crystal  space group  case  theory  result  experimental value
HfKLaO6Sn  P4mm  +1.2% isotropic strain within the (001) plane  PBEsol  a-axis lattice constant 4.113 Å; c-axis length 8.110 Å; mass per unit volume 6.915 g/cm³; average nearest-neighbor distance 2.198 Å; shortest O–neighbor distance in the first coordination shell 2.010 Å; maximum first-shell bond length around oxygen 2.079 Å  -
Mg4O5Zn  R-3m  under uniaxial strain of -1.5% in the [0001] direction  PBEsol  a-axis lattice constant 2.997 Å; c-axis length 35.97 Å; mass per unit volume 4.318 g/cm³; average nearest-neighbor distance 2.100 Å; shortest O–neighbor distance in the first coordination shell 2.087 Å; maximum first-shell bond length around oxygen 2.128 Å  -
Fe4GeSi4  P21/m  -  PBE  a-axis lattice constant 5.797 Å; b-axis lattice constant 3.240 Å; c-axis length 12.35 Å; β angle of the conventional unit cell 100.2 degrees  -
O3Y2  R-3c  -  PBEsol  a-axis lattice constant 5.753 Å; c-axis length 14.94 Å; mass per unit volume 5.254 g/cm³; average nearest-neighbor distance 2.223 Å  O3Y2 (bcc, Ia-3): density = 5.03 g/cm³
InN2Sc  Cm  -  PBE  a-axis lattice constant 16.86 Å; b-axis lattice constant 3.277 Å; c-axis length 5.663 Å; mass per unit volume 6.341 g/cm³; average nearest-neighbor distance 2.273 Å; β angle of the conventional unit cell 109.4 degrees  -
Sn2SiGe3  Imm2  +1% biaxial strain in the (001) plane  PBEsol  a-axis lattice constant 4.213 Å; b-axis lattice constant 4.233 Å; c-axis length 17.71 Å; mass per unit volume 5.084 g/cm³; average nearest-neighbor distance 2.531 Å; shortest Ge–neighbor distance in the first coordination shell 2.474 Å  -
Br3Cl3Cs2Pb2  P-4m2  -  PBE  a-axis lattice constant 5.871 Å; c-axis length 11.76 Å; mass per unit volume 4.206 g/cm³; average nearest-neighbor distance 3.153 Å  -
KSrVO4  Pnma  +3% biaxial strain in the (100) plane  PBE  a-axis lattice constant 7.420 Å; b-axis lattice constant 6.107 Å; c-axis length 10.38 Å; mass per unit volume 3.412 g/cm³; average nearest-neighbor distance 1.970 Å; shortest Sr–neighbor distance in the first coordination shell 2.618 Å  KSrVO4 (Pnma): a = 7.4, b = 5.812, c = 9.961 Å (diffraction, on the paper's own axes)
Pt2Ni2GeSi3  Pm  -0.8% biaxial strain in the (001) plane  PBEsol  a-axis lattice constant 5.341 Å; b-axis lattice constant 3.446 Å; c-axis length 5.899 Å; mass per unit volume 10.16 g/cm³; average nearest-neighbor distance 2.325 Å; shortest Ge–neighbor distance in the first coordination shell 2.349 Å  -
AsClMg2  R3m  -3% isotropic strain within the (0001) plane  PBEsol  a-axis lattice constant 4.235 Å; c-axis length 19.66 Å; mass per unit volume 2.593 g/cm³; average nearest-neighbor distance 2.499 Å; shortest Cl–neighbor distance in the first coordination shell 2.632 Å; maximum first-shell bond length around chlorine 2.796 Å  -
Ag3Cu3Ga2  P-6m2  -  PBEsol  a-axis lattice constant 5.521 Å; c-axis length 4.359 Å; mass per unit volume 9.432 g/cm³; average nearest-neighbor distance 2.675 Å  -
CuAl3  P-3m1  -  PBEsol  a-axis lattice constant 2.794 Å; c-axis length 8.730 Å; mass per unit volume 4.065 g/cm³; average nearest-neighbor distance 2.642 Å; shortest Cu–X distance (X any atom) 2.591 Å  -